Simulation summary

Formula  Space group  Case  Method  Remark  Result  experimental value
GaB2As3  P3m1  boron-site zinc (site 1 of 4), 1 in 16  r²SCAN  -  a 3.599 angstrom; lattice constant c 18.01 angstrom; average nearest-neighbor distance at the 4-coordinate dopant site 2.325 angstrom; change in cell volume per atom 1.689 %  -
Ti3Co3SiGe2  P-6  -  PBE  -  DOS near EF (about ±0.4 eV) 0.768 states/eV per atom; spin polarisation of the electronic states near the Fermi level 3.10 %; largest local magnetic moment (spin contribution) 0.179 μB; formation energy referenced to the P31m phases of TiCoGe and TiCoSi 3.186 meV atom⁻¹  -
SbNiO3  R3  neutral antimony vacancy (site 2 of 2), 40-atom cell  r2SCAN+rVV10  -  calculated largest Eg near the Fermi energy 1.315 eV; calculated electronic gap between occupied and empty levels 0.000 eV  -
C54 titanium digermanide(001) surface  Fddd  6.6 Å film  r²SCAN  doubtful: it includes the strain energy of another functional's geometry  γ_surf 1.7 J m-2  -
copper silver sulfide(010) surface  Cmcm  10.1 Å film  LDA  -  electron affinity 4.8 eV  -
Pt3Hg  Pm-3m  -  r²SCAN  -  DOS near EF (about ±0.4 eV) 0.845 states/eV per atom  -
4H-SiC  P63mc  (10-10) surface, 5.3 Å film, hydrogen-capped  PBE+D3(BJ)  -  calculated smallest direct gap 3.161 eV  bulk SiC (cubic, F-43m): smallest direct gap = 6.0 eV (300 K)
Sc2Nb2AuAg(010) surface  Cm  4.5 Å film  PBE  -  DOS near EF (about ±0.2 eV) 0.995 states/eV per atom  -
AgSb  P4/mmm  -  PET-OMat-S (machine-learned potential)  -  K0 64 GPa  -
Zr2Ni(101) surface  I4/mcm  10.0 Å film  PBEsol  -  DOS near EF (about ±0.2 eV) 1.147 states/eV per atom  -
monoclinic CoGe  C2/m  -  LDA  doubtful: the average over energy may be far from the value at the Fermi level itself, and can even change the other way  DOS near EF (about ±0.2 eV) 0.585 states/eV per atom  -
SnSSe  P3m1  -  LDA  -  calculated band gap 0.4 eV  SnSSe (alloy, P-3m1): band gap = 1.59 eV (nanostructure, diffuse reflectance)
ordered In0.5Al0.5P0.25As0.75  Cm  -  PBE0@PBE  -  calculated band gap 2.2 eV  -
MnFe2Ni3  Pmmm  -  PBEsol  -  DOS near EF (about ±0.2 eV) 1.085 states/eV per atom; spin polarisation of the electronic states near the Fermi level 28.86 %; largest local magnetic moment (spin contribution) 2.412 μB  -
ZnSiN2  P3m1  (11-20) surface, 4.6 Å film  PBE  -  electron affinity 4.5 eV  -
zirconium oxide(100) surface  P4_2/nmc  7.1 Å film  LDA  -  valence band maximum below the vacuum level 6.0 eV  -